DFT results

crystal; system; method; calculated band gap [eV]; experiment
ZrNiAl-type RuScSi; (10-10) slab, 17.8 Å thin film; HSE06; 0.0; bulk RuScSi (Pnma): band gap = 0 eV (a metal, no gap)